{"formula": "cubic Ag₄Br₃Cl", "sg": "Pm3̄m", "xc": "PET-OMAD-S (machine-learned potential)", "volume [Å³/atom]": 22.2}
{"formula": "rhombohedral AlCu₂Ni", "sg": "R3̄m", "case": "+0.75% uniaxial deformation along [0001]", "xc": "DFT (LDA)", "density of states within about 0.2 eV of the Fermi level [states/eV per atom]": 0.604, "mean Fermi velocity [10⁵ m/s]": 4.434}
{"formula": "rhombohedral C₂SiW", "sg": "R3m", "xc": "DFT (PBEsol)", "density of states within about 0.2 eV of the Fermi level [states/eV per atom]": 0.395, "mean Fermi velocity [10⁵ m/s]": 3.427}
{"formula": "Ga2AlN2Sb", "sg": "P3m1", "xc": "DFT (PBEsol)", "density of states within about 0.2 eV of the Fermi level [states/eV per atom]": 0.231}
{"formula": "rhombohedral MgSe₂Sr", "sg": "R3̄m", "case": "biaxially strained by +1.5% in the (0001) plane", "xc": "DFT (PBE)", "energy relative to the unstrained cell [meV/atom]": 3.279, "mean in-plane stress, positive in tension [GPa]": 1.339}
{"formula": "MgScGaO4", "sg": "R3m", "xc": "WC", "remark": "doubtful", "hole mass (harmonic mean over directions) [m_e]": 1.479}
{"formula": "2H-GaSb", "case": "-1% uniaxial deformation along [112̄0]", "xc": "PW91", "energy relative to the unstrained cell [meV/atom]": 0.674, "uniaxial stress, positive in tension [GPa]": -0.745}
{"formula": "rhombohedral B₆P", "sg": "R3̄m", "case": "biaxially strained by +2% in the (101̄0) plane", "xc": "DFT (PBEsol)", "lowest optical phonon at the zone centre (negative if imaginary) [cm⁻¹]": 322.5, "mean electronic relative permittivity": 7.645, "long-wavelength refractive index (mean over directions)": 2.765, "experimental value": "unstrained B6P (R-3m): refractive index 2.8 (at 589 nm, in the basal plane, 300 K)"}
{"formula": "rock-salt NV", "xc": "GFN1-xTB (tight binding)", "shear modulus (Hill average) [GPa]": 44.64, "Young's modulus (Hill average) [GPa]": 122.7, "elastic constant C11 [GPa]": 215.6, "elastic constant C12 [GPa]": 136.9, "elastic constant C44 [GPa]": 48.59, "Poisson's ratio (Hill average)": 0.375, "experimental value": "shear modulus 142 GPa (NaCl type), Young's modulus 380 GPa (cubic, 298 K); NV (Fm-3m): C11 533 GPa (film, line-focus acoustic microscopy), C12 135 GPa (film, line-focus acoustic microscopy), C44 133 GPa (film, line-focus acoustic microscopy), Poisson's ratio 0.256 (film, VRH average of measured elastic constants)"}
{"formula": "monoclinic O₆SnTi₂", "sg": "C2", "case": "biaxially strained by +2% in the (001) plane, cell otherwise fixed", "xc": "DFT (r2SCAN)", "mean electron mass [m_e]": 1.94}
{"formula": "Al₂SSe", "case": "nanosheet", "xc": "DFT (r2SCAN)", "ionization energy [eV]": 6.20}
{"formula": "orthorhombic Ge₃Si₅", "sg": "Amm2", "xc": "PBE0", "theoretical band gap [eV]": 1.67}
{"formula": "orthorhombic O₃S₆TeW₂", "sg": "Cmmm", "xc": "PET-OMat-S (machine-learned potential)", "volume [Å³/atom]": 23.4}
{"formula": "tetragonal KO₆ScSn₂", "sg": "P4/mmm", "xc": "DFT (PBE)", "density [g/cm³]": 5.287, "mean distance to the nearest neighbour [Å]": 2.169, "lattice constant a [Å]": 4.022, "lattice constant c [Å]": 8.107, "mean distance from the Sn site to its 6 nearest neighbours [Å]": 2.039}
{"formula": "trigonal NbSe₃TeW", "sg": "P3m1", "case": "biaxially strained by +2% in the (0001) plane, cell otherwise fixed", "xc": "vdW-DF", "theoretical band gap [eV]": 0.00}
{"formula": "tetragonal O₅SiW", "sg": "I4mm", "case": "under an applied pressure of 3 GPa", "xc": "PET-OMat-S (machine-learned potential)", "volume [Å³/atom]": 15.0}
{"formula": "tetragonal InTe", "sg": "I4/mcm", "case": "biaxially strained by +3% in the (001) plane, cell otherwise fixed", "xc": "SevenNet-l3i5 (machine-learned potential)", "remark": "without LO-TO splitting", "top optical phonon [cm-1]": 162}
{"formula": "TiSiO4", "sg": "P2", "case": "+3% uniaxial strain along [001]", "xc": "rigid-ion Morse (force field)", "remark": "without LO-TO splitting", "top optical phonon [cm-1]": 1024}
{"formula": "hcp Li", "sg": "P63/mmc", "case": "+1.2% biaxial strain in the (11-20) plane", "xc": "SevenNet-l3i5 (machine-learned potential)", "remark": "without LO-TO splitting", "top optical phonon [cm-1]": 258}
{"formula": "Ta3VS10", "sg": "P-4", "xc": "DFT (PBE)", "remark": "doubtful: it relaxed to a cell whose proportions differ from the given one's by over 8%", "energy of formation [eV/atom]": -0.69}
{"formula": "tetragonal C₃Hf₂Ta", "sg": "I4/mmm", "xc": "DFT (PBE)", "volume [Å³/atom]": 12.0}
{"formula": "trigonal AgGaOS", "sg": "P3m1", "xc": "DFT (PBEsol)", "volume [Å³/atom]": 16.3}
{"formula": "L12 FeNi₃", "case": "biaxially strained by -4.5% in the (001) plane, cell otherwise fixed", "xc": "DFT (r2SCAN)", "density of states at the Fermi level [states/eV per atom]": 0.594, "mean Fermi velocity [10⁵ m/s]": 4.050, "spin polarisation near the Fermi level [%]": -60.86, "largest spin moment on one atom [μB]": 3.052, "energy relative to the unstrained cell [meV/atom]": 73.95, "mean in-plane stress, positive in tension [GPa]": -27.30, "experimental value": "unstrained FeNi3 (Cu3Au type, Pm-3m): ordered moment 2.99 μB (for Fe, ordered state)"}
{"formula": "tetragonal AsSiTa", "sg": "P4/nmm", "case": "biaxially strained by +0.5% in the (001) plane", "xc": "PET-OMAD-S (machine-learned potential)", "volume [Å³/atom]": 15.9, "experimental value": "unstrained AsSiTa (P4/nmm): volume 16.03 Å³/atom (diffraction)"}
{"formula": "rhombohedral AlLu₂O₆Y", "sg": "R32", "xc": "MACE-MPA-0 (machine-learned potential)", "volume [Å³/atom]": 13.6}
{"formula": "monoclinic AlBGa₂P₄", "sg": "Pm", "case": "biaxially strained by -3% in the (001) plane", "xc": "PET-MAD-S 1.6 (machine-learned potential)", "volume [Å³/atom]": 17.2}
{"formula": "MgMnO2", "sg": "R-3m", "xc": "DFT (PBE)", "remark": "not the ground state", "energy of formation [eV/atom]": -1.98}
{"formula": "orthorhombic PdPtSi₂", "sg": "Pmn2₁", "case": "biaxially strained by +2% in the (001) plane", "xc": "DFT (r2SCAN)", "density of states within about 0.2 eV of the Fermi level [states/eV per atom]": 0.231, "energy relative to the unstrained cell [meV/atom]": 8.730, "mean in-plane stress, positive in tension [GPa]": 4.730}
{"formula": "trigonal Ga₄SSe₃", "sg": "P3m1", "xc": "PBE+D3(BJ)", "mean distance to the nearest neighbour [Å]": 2.445, "lattice constant a [Å]": 3.739, "mean distance from the Ga site to its 4 nearest neighbours [Å]": 2.452}
{"formula": "tetragonal O₄SiZn₂", "sg": "I4/mmm", "xc": "PBE+U", "theoretical smallest direct gap [eV]": 2.223, "experimental value": "O4SiZn2 (willemite, R-3): band gap 5.4 eV"}
{"formula": "rhombohedral Al₂As₄Ga₃Sb", "sg": "R3m", "xc": "GFN1-xTB (tight binding)", "volume [Å³/atom]": 24.0}
{"formula": "hexagonal CFKO₃Sr", "sg": "P6̄m2", "case": "uniaxial [0001] strain of +4.5%, laterally clamped", "xc": "DFT (LDA)", "energy relative to the unstrained cell [meV/atom]": 11.37, "uniaxial stress, positive in tension [GPa]": 4.989}